Br9Cs3Sb2 [P-3m1] | G0W0 with the Wannier-Mott model (from r2SCAN) (remark: with the binding by the Wannier-Mott model) | calculated G0W0+BSE optical gap: 2.95 eV; vs experiment: optical gap = 2.3 eV (powder)